{"formula": "PbBr2", "sg": "Cmce", "case": "+2% biaxial strain in the (001) plane", "experiment": "unstrained PbBr2 (Pnma): density = 6.66 g/cm³ (given as specific gravity)", "xc": "r2SCAN+rVV10", "lattice constant a [Å]": 4.548, "lattice constant b [Å]": 7.676, "lattice constant c [Å]": 12.59, "density [g/cm³]": 5.547, "mean distance to the nearest neighbour [Å]": 3.049, "shortest distance from Br to its first shell of neighbours [Å]": 3.049}
{"formula": "GaInN2", "sg": "P-4m2, no. 115", "experiment": "In0.5Ga0.5N (alloy, wurtzite, P63mc): band gap = 1.75 eV (film, 295 K, optical absorption)", "xc": "PBE0", "computed band gap [eV]": 1.90}
{"formula": "Ba2ZrTiO6", "sg": "Amm2", "xc": "DFT-PBEsol", "volume [Å³ per atom]": 13.8}
{"formula": "CuTi", "sg": "P4/nmm, no. 129", "case": "under biaxial strain of -3% in the (001) plane", "experiment": "unstrained CuTi (P4/nmm): volume = 14.22 Å³/atom (diffraction)", "xc": "EAM (force field)", "volume [Å³ per atom]": 14.7}
{"formula": "In6P5As", "sg": "Cm", "case": "+1% uniaxial strain along [001]", "xc": "HSE06@PBE", "computed smallest direct gap [eV]": 1.136}
{"formula": "SnTiPb2O6", "sg": "Fm-3m, no. 225", "xc": "DFT-PBEsol", "formation energy [eV per atom]": -1.94}
{"formula": "GaInSSe", "case": "2D slab", "xc": "DFT-PBE", "remark": "doubtful", "ionization potential [eV]": 6.31}
{"formula": "MnCr4Li5O10", "sg": "R-3m, no. 166", "xc": "PBE+U", "formation energy [eV per atom]": -2.34}
{"formula": "CaF2-type NiSi2", "case": "under uniaxial strain of +3% in the [001] direction", "xc": "GFN1-xTB (tight binding)", "lowest optical phonon at the zone centre (negative if imaginary) [cm⁻¹]": 149.1}
{"formula": "GaAgCl2Br2", "sg": "C2/m, no. 12", "xc": "rev-vdW-DF2", "volume [Å³ per atom]": 24.6}
{"formula": "Cr7W6", "sg": "R-3m, no. 166", "case": "+1.5% biaxial strain parallel to (0001), zero out-of-plane strain", "xc": "DFT-PBE", "energy relative to the unstrained cell [meV/atom]": 12.26, "mean in-plane stress, positive in tension [GPa]": 9.226}
{"formula": "MoNbN2", "sg": "P-3m1, no. 164", "xc": "MACE-MPA-0 (machine-learned potential)", "volume [Å³ per atom]": 10.5}